Computed values

orthorhombic WTi3O8 (space group C222, No. 21), +3% biaxial strain in the (010) plane by SevenNet-l3i5 (machine-learned potential) → volume 12.6 Å³ per atom
monoclinic CdZn3Te4 (space group Cm, No. 8) by PET-OMat-S (machine-learned potential) → volume 31.1 Å³ per atom
trigonal TaSi3C2Ge2 (space group P3m1, No. 156), at 12 GPa by PET-OMAD-S (machine-learned potential) → volume 13.3 Å³ per atom
RuNi3Ge2Si2 (space group Pm) by DFT (PBE) → volume 13.4 Å³ per atom
CoHgAsBr (space group P3m1) by DFT-LDA → volume 21.1 Å³ per atom
alpha-quartz SiO2, +1.5% uniaxial strain along [0001] by non-SCC DFTB (tight binding) → volume 12.5 Å³ per atom [experimental value: unstrained SiO2 (P3121): volume 12.58 Å³/atom (diffraction)]
hexagonal Ge3Si3N8 (space group P-6, No. 174), +1% biaxial strain in the (0001) plane by PET-OMAD-S (machine-learned potential) → volume 11.6 Å³ per atom
cubic TiMoCo4 (space group F-43m, No. 216) by DFT (PBE) → volume 12.1 Å³ per atom
rhombohedral KLiNb2O6 (space group R3m, No. 160), -1.6% biaxial strain in the (0001) plane by SCAN → volume 14.9 Å³ per atom
1T-TaS2 (space group P-3m1) by optB88-vdW → volume 19.4 Å³ per atom [experimental value: TaS2 (Fmm2): volume 35.06 Å³/atom (diffraction)]
trigonal PtSi5C5Sn (space group P3m1, No. 156), +0.8% uniaxial strain along [1-100] by PET-OMat-S (machine-learned potential) → volume 12.7 Å³ per atom
rhombohedral RuCoSi2Sb2 (space group R3m, No. 160), -1% biaxial strain in the (0001) plane by DFT (PBEsol) → volume 17.1 Å³ per atom